compound & space group & system & functional & result & experiment \\
\hline
PdTe3 & R-3m & - & r²SCAN+rVV10 & ρ$_{calc}$ 7.91 g/cm³; formation energy ΔE$_{cp}$ relative to the most competing phases 100 meV/atom; E$_{coh}$ 3.15 eV atom⁻¹; DOS at E$_{F}$ 0.55 per eV per atom & - \\
ZrSe$_{3}$ (zirconium triselenide) & P2$_{1}$/m & (10$\bar{3}$) face & r²SCAN+rVV10 & surface energy γ 0.33 J m-2 & - \\
Na$_{4}$LiAgAl$_{2}$F$_{12}$ & R3 & - & r2SCAN meta-GGA & shear modulus μ 25 GPa; Young modulus 65 GPa & - \\
Al6As4O15 & P-1 & - & HSE06 hybrid DFT & calculated min. direct gap 5.43 eV & - \\
W$_{2}$CuAl$_{4}$Si & P$\bar{4}$m2 & - & r2SCAN meta-GGA & heat of formation -0.10 eV atom⁻¹ & - \\
NiZnGe & F$\bar{4}$3m & spin-orbit: if heavy & isotropic Eliashberg theory in r²SCAN & T$_{c}$ (isotropic Migdal–Eliashberg) 0.5 K & - \\
monoclinic cadmium metasilicate & - & - & HSE06 hybrid DFT & calculated band-gap energy 4.49 eV & band gap 5.1 eV (powder, 10 K, synchrotron UV-VUV luminescence excitation edge) \\
HfSnCl6 & R-3 & - & r²SCAN+rVV10 & ρ$_{calc}$ 3.96 g/cm³; formation energy ΔE$_{cp}$ relative to the most competing phases 13 meV/atom; E$_{coh}$ 4.04 eV atom⁻¹ & - \\
AuBe2 & P63/mmc & (11-20) surface & r2SCAN meta-GGA & workfunction 4.74 eV & - \\
BaNbO$_{2}$N & Pmc2$_{1}$ & - & HSE06 hybrid DFT & calculated band-gap energy 2.78 eV & BaNbO2N (alloy, Pm-3m): band gap 1.7 eV \\
BaZn(BO3)F & P-6 & - & r2SCAN meta-GGA & net magnetic moment μ 0.00 μ_B/atom & - \\
PbS$_{2}$ (lead(IV) sulfide) & P2 & temperature: 300, bands: hse06, carriers: holes, doping: 19 & phonons at Γ and the response to a field (r²SCAN+rVV10) & AMSET input static dielectric constant ε$_{0}$ 51.8; effective polar-mode energy E$_{po}$ 24 meV & - \\